According to r²SCAN with the coupling to phonons, tetragonal Rh₃Cu (space group I4/mmm) has a Sommerfeld coefficient γ (r2SCAN, SOC-corrected where applicable) of 15.39 mJ/(mol K²).
According to r2SCAN meta-GGA, tetragonal CaPdAlSi₂ (space group I4̄m2) has a shear modulus μ of 56.3 GPa and a Young's modulus E of 143 GPa.
According to r2SCAN meta-GGA, cubic Y₃Pd₆Zn₂ (space group Im3̄m) has a median-to-maximum ratio of the plasma frequencies along the three principal axes of 1, a solar absorptance of a flat surface of 43 %, a visible light transmission (VLT) at 200 nm film thickness of 0.00 %, a −ε′/ε″ (555 nm) of 0.08, a 555 nm reflectivity of 54 % and a ΔR between polarizations at 555 nm of 0 points.
According to HSE06 hybrid DFT, 3R-AgScO₂ has a highest Γ-point phonon frequency without LO–TO splitting (HSE06) of 643 cm^-1, a HSE06-calculated scattering efficiency S of the strongest Raman band above 50 cm⁻¹ of 131.3 10⁻⁹ per cm and steradian, a HSE06-calculated total Raman efficiency S_tot for shifts above 50 cm⁻¹ without LO lines of 155.5 10⁻⁹ per cm and steradian, an area of the most intense Raman band as a percentage of the total spectral area (HSE06) of 84 % and a position of the strongest Raman peak (HSE06) of 386 cm^-1.
At the r²SCAN+rVV10 level, orthorhombic MoPd₂ (space group Immm) shows a current spin polarization P (majority minus minority) of 0.00 %, a square root of the Fermi-surface average of v_F² of 5.20 10⁵ m/s, a ħω_p (minimum over directions) of 4.52 eV, a resistivity–mean free path product of 8.7 10⁻¹⁶ Ω m², a best-axis ρλ product of 6.1 10⁻¹⁶ Ω m² and a resistivity–mean free path product along the least favorable axis of 13.6 10⁻¹⁶ Ω m².
At the r2SCAN meta-GGA level, a (011)-oriented surface of orthorhombic Na₅YO₄ (space group Immm) shows a VBM depth below vacuum of 2.2 eV.
At the r2SCAN meta-GGA level, MgZnPtO4 (space group P4122) shows a D_calc of 7.54 g/cc, an E_compound − E_competing phases of -34 meV per atom and a cohesive energy of 4.54 eV/atom.
According to r²SCAN+U, rhombohedral Na₃Co₃MnO₈ (space group R3̄m) has a bulk elastic modulus of 128 GPa.
According to r2SCAN meta-GGA, Gd2ICl5 (space group Pm) has an atomic volume of 29 Å³/atom.
According to r2SCAN meta-GGA, hexagonal Ba₃O (space group P6₃/mcm) has a bulk elastic modulus of 16 GPa.
According to r2SCAN meta-GGA, monoclinic Fe₈Al₂Si (space group C2/m) has an E_f of -0.2 eV/atom.
According to HSE06 hybrid DFT, rhombohedral KScTe₂ (space group R3̄m) has a magnetic moment per atom of 0.0 μB/atom.
According to rev-vdW-DF2, orthorhombic disodium sulfide (Na₂S) (space group Pnma) (remark: with a line 90% as strong at 204 cm⁻¹) has a strongest Raman mode frequency of 95.6 cm^-1.
At the AMSET without the carriers' screening of phonons (r²SCAN's bands fitted to HSE06's, with spin-orbit coupling) level, tetragonal RbNaTe (space group P4/nmm) shows a fraction of hole scattering due to polar phonons in the pure crystal at 600 K of 98 %, a thermoelectric power factor (PF) anisotropy ratio, best/worst axis, with hole doping optimized for the best axis (AMSET, T = 600 K) of 18.9, a (S²σ)_max for hole doping along the highest-PF axis (AMSET, T = 600 K) of 1.8 μW/(cm K²), an AMSET electrical conductivity at 600 K for a hole concentration of 10¹⁹ cm⁻³ of 3 S/cm and a hole mobility at p = 10¹⁹ cm⁻³ and 600 K (AMSET) of 2 cm2/V·s.
At the perturbation theory (r²SCAN) level, monoclinic yttrium oxytungstate (Y₂WO₆) (space group P2/c) shows an optical dielectric constant (AMSET input) of 4.5.
According to G₀W₀@r²SCAN, scheelite zirconium orthogermanate has a hole Fermi-surface complexity factor from one-shot GW of 3.3, a mh* (G0W0, lightest direction) of 2.40 m_0, a one-shot GW effective mass of holes in the heaviest direction of 21.33 m_0, an assured hole Fermi-surface complexity factor Nv*K* at the G₀W₀ level of 2.9 and an assured G0W0 hole DOS effective mass of 5.06 m_0.
According to ensemble Monte Carlo (on r²SCAN's valleys corrected by HSE06), CuPt-ordered GaAlAs₂ has an average electron velocity over the first 50 nm at 100 kV/cm of 3.90 10⁷ cm/s and an electron drift velocity under an applied field of 100 kV/cm of 1.01 10⁷ cm/s.
At the r2SCAN meta-GGA level, LiRa3Ti5Ta3O21 (space group Cmc21) shows a mean free path above which phonons carry half of the heat at 300 K (Boltzmann transport, r²SCAN) of 46.8 nm and a Γ_4ph/Γ_total of heat-carrying phonons at 300 K (r2SCAN, BTE) of 7.0 %.
According to HSE06 hybrid DFT, monoclinic RbNaTiO₃ (space group C2/c) (remark: without LO-TO splitting) has a highest phonon wavenumber at q = 0 (without LO–TO splitting) of 827 cm^-1.
According to r²SCAN+rVV10, a (0001)-oriented surface of hexagonal MoSn₂ (space group P6₂22) has a surface energy of 1.4 J m-2.
At the HSE06 hybrid DFT level, AlSiS (space group R-3m) shows a computed Eg (direct) of 2.17 eV.
At the derived from Eliashberg theory (on r²SCAN's linear response, with PBEsol's spin-orbit correction) level, hexagonal Ca₅Al₅Sn (space group P6̄m2) shows a depairing critical current density in the clean limit of 0.00 MA/cm².
According to r2SCAN meta-GGA, orthorhombic RbAs (space group P2₁2₁2₁) has a computed band gap Eg of 0.9 eV.
At the r2SCAN meta-GGA level, the (201) surface of SrPtSn (space group Pnma) shows a work function Φ of 3.2 eV.
According to HSE06 hybrid DFT, orthorhombic YMoN₂ (space group Pnma) has a computed band gap Eg of 0.0 eV.
According to HSE06+D3, tetragonal lanthanum oxide iodide (LaOI) (space group P4/nmm) has a computed Eg (direct) of 4.41 eV, a computed Eg^SOC of 4.04 eV, a D_calc of 6.33 g/cc and an E_compound − E_competing phases of -182 meV per atom. Measurements on it find a band gap of 4.82 eV (powder, diffuse reflectance) and an optical gap of 4.82 eV (powder, diffuse reflectance edge).
According to r2SCAN meta-GGA, a (332)-oriented surface of tetragonal Zr₄FePt (space group I422) has a surface energy of 1.8 J m-2.
According to PBEsol+DMFT at 600 K with no U on the anions, cubic Mn₂In₂O₇ (space group Fd3̄m) has a threshold energy hν for an absorption coefficient of 5 per μm (insulator, DMFT) of 2.0 eV, a DMFT-calculated linear absorption coefficient for 633 nm light of 3.6 per μm, a 633 nm optical reflectivity within DMFT of 29 %, a paramagnetic band gap in the DMFT optical calculation of 1.2 eV and an α_sol (200 nm film, DMFT) of 40.9 %.
At the r2SCAN meta-GGA level, monoclinic HgAuSeF (space group P2₁/m) shows a D_calc of 8.98 g/cc, an E_compound − E_competing phases of 86 meV per atom and a cohesive energy of 2.48 eV/atom.
At the r²SCAN+rVV10 level, tetragonal SrGdBi (space group P4/nmm) shows an atomic volume of 34 Å³/atom.
At the HSE06, with r²SCAN's spin-orbit correction level, Hg5Ga2S8 (space group I-4m2) shows a computed photodiode band gap of 1.48 eV.
According to Boltzmann equation in the hybrid HSE06, monoclinic BeSnAsP (space group Cc) (temperature: 300) has an orientationally averaged κph at T = 300 K from the BTE with HSE06 force constants of 30.58 W/(m·K), a smallest principal value of the HSE06 BTE lattice thermal conductivity tensor at 300 K of 29.19 W/(m·K), a lattice thermal conductivity anisotropy ratio κ_max/κ_min at 300 K (BTE, HSE06) of 1.10, an average fractional linewidth Γ/ω at T = 300 K from the HSE06 phonon BTE of 0.40 % and a ratio of coherences' conductivity κC to total lattice thermal conductivity at 300 K (Boltzmann equation, HSE06) of 0.00 %.